Calculated properties

At the DFT (r2SCAN) level, Ti₂MoZrSi₄ (space group Pm) shows a cell volume per atom of 15.3 A^3/atom. According to PBE0, GaAl4N2P3 (space group I-4m2) has a cell volume per atom of 15.7 A^3/atom. At the PET-OMat-S (machine-learned potential) level, magnesium aluminum oxide spinel (space group Fd-3m) (uniaxial [111] strain of -4.5%) shows a cell volume per atom of 9.5 A^3/atom. Experiment gives unstrained MgAl2O4 (Fd-3m) a volume of 9.87 Å³/atom (diffraction). At the DFT (r2SCAN) level, Mg₄S₅O₃ (space group R3) shows a cell volume per atom of 15.0 A^3/atom. According to DFT-PBEsol, PtPdGe₂ (space group Pmn2₁) has a cell volume per atom of 16.0 A^3/atom. According to DFT-PBEsol, MgSc2GeO6 (space group R3) has a cell volume per atom of 10.6 A^3/atom. At the MS0 level, CuTi₄Sc (space group P4/mmm) shows a cell volume per atom of 17.5 A^3/atom. According to DFT (r2SCAN), MoLaRa₂O₆ (space group Fm-3m) has a cell volume per atom of 16.4 A^3/atom.